DFT results

r2SCAN meta-GGA run on Pd4AgSe (space group P21/m) finished: average volume per atom = 16.7 A^3/atom
r2SCAN meta-GGA run on La3MgSn12 (space group P4/mmm) finished: average volume per atom = 27.1 A^3/atom
r²SCAN+rVV10 run on vanadium(V) fluoride (space group P21) finished: average volume per atom = 12.8 A^3/atom [experiment: VF5 (Pnma): volume 14.16 Å³/atom (diffraction)]
r2SCAN meta-GGA run on MnPd5 (space group P-62m) finished: average volume per atom = 15.0 A^3/atom
r²SCAN+rVV10 run on C24H20N2O12 (space group P-1) finished: average volume per atom = 9.2 A^3/atom
r²SCAN+U run on SnVSbO6 (space group P-31c) finished: average volume per atom = 11.2 A^3/atom
r2SCAN meta-GGA run on YGa2Al (space group Pnma) finished: average volume per atom = 19.6 A^3/atom
r²SCAN+rVV10 run on RbK2InCl6 (space group R3) finished: average volume per atom = 31.8 A^3/atom
r²SCAN+U run on Ba4CaMn2O9 (space group P321) finished: average volume per atom = 15.2 A^3/atom
r²SCAN+rVV10 run on Cs2HgSn3S8 (space group P212121) finished: average volume per atom = 30.1 A^3/atom [experiment: volume 30.25 Å³/atom (293 K, diffraction)]
r²SCAN+rVV10 run on Cs2CaYbBi2 (space group P-4m2) finished: average volume per atom = 44.0 A^3/atom
r2SCAN meta-GGA run on MgTi2Ir3 (space group P4/mmm) finished: average volume per atom = 15.0 A^3/atom
r2SCAN meta-GGA run on Ca3CuAl3Ge2 (space group P-62m) finished: average volume per atom = 20.2 A^3/atom
r2SCAN meta-GGA run on NdScNpO6 (space group P-31c) finished: average volume per atom = 14.6 A^3/atom
r²SCAN+rVV10 run on Sc7GaI12 (space group R-3) finished: average volume per atom = 32.2 A^3/atom
r2SCAN meta-GGA run on double perovskite Sr2CdWO6 (space group P21/c) finished: average volume per atom = 13.7 A^3/atom
r2SCAN meta-GGA run on Y2NiPtBi2 (space group Pm) finished: average volume per atom = 23.8 A^3/atom
r²SCAN+rVV10 run on BaCeCuSe3 (space group Cmcm) finished: average volume per atom = 27.1 A^3/atom
r2SCAN meta-GGA run on Ti7Ni6 (space group R-3m) finished: average volume per atom = 13.5 A^3/atom
r²SCAN+rVV10 run on KCuZrTe2Se (space group Cmcm) finished: average volume per atom = 26.7 A^3/atom
r2SCAN meta-GGA run on Ba2YF7 (space group C2/c) finished: average volume per atom = 15.1 A^3/atom
r²SCAN+U+rVV10 run on Ag2CoCl4 (space group I-42m) finished: average volume per atom = 24.2 A^3/atom
r2SCAN meta-GGA run on Sc6As3PS2 (space group C2/m) finished: average volume per atom = 19.3 A^3/atom
r2SCAN meta-GGA run on Ni2IrPdSi2 (space group P4mm) finished: average volume per atom = 12.3 A^3/atom